Computed values

| Crystal | Space group | System | Method | Cell volume per atom [Å³/atom] | measured |
|---|---|---|---|---|---|
| Li2PbHfSe4 | Pmm2 | pressurized to 2 GPa | WC | 21.8 | - |
| ordered RbO3I0.5Br0.5 | R3m | under biaxial strain of +1.5% in the (10-10) plane | DFT-LDA | 17.0 | - |
| Ta2O5 | Cmmm | - | RPBE | 14.3 | Ta2O5 (Pmmm): volume = 12.73 Å³/atom (diffraction) |
| W2MoS4Se2 | P3m1 | - | PET-OMat-S+D3(BJ) (machine-learned potential) | 18.3 | - |
| PdSeS | P21/c | under biaxial strain of -1.6% in the (010) plane | DFT (PBEsol) | 20.3 | - |
| ordered Hf0.6Zr0.4N | R-3m | under biaxial strain of -1.5% in the (0001) plane | MACE-MPA-0 (machine-learned potential) | 11.7 | - |
| ordered Sn0.5Ge1.5SiN4 | Pm | under biaxial strain of +0.8% in the (001) plane | CHGNet 0.3.0 (machine-learned potential) | 12.9 | - |
| wurtzite ZnTe | P63mc | - | DFT (PBE) | 29.5 | volume = 27.59 Å³/atom (diffraction) |
| In3AlSb2As2 | C2 | +1.6% biaxial strain in the (100) plane | MACE-MPA-0+D3(BJ) (machine-learned potential) | 30.2 | - |
| Pb2HfNbO6 | Pmm2 | - | DFT (PBE) | 14.1 | - |
| AlSb | F-43m | -3% biaxial strain in the (001) plane | SevenNet-l3i5+D3(BJ) (machine-learned potential) | 28.6 | unstrained AlSb (F-43m): volume = 28.86 Å³/atom (diffraction) |
| ordered NiGe0.5Si0.5 | Pmc21 | - | MACE-MPA-0 (machine-learned potential) | 12.9 | - |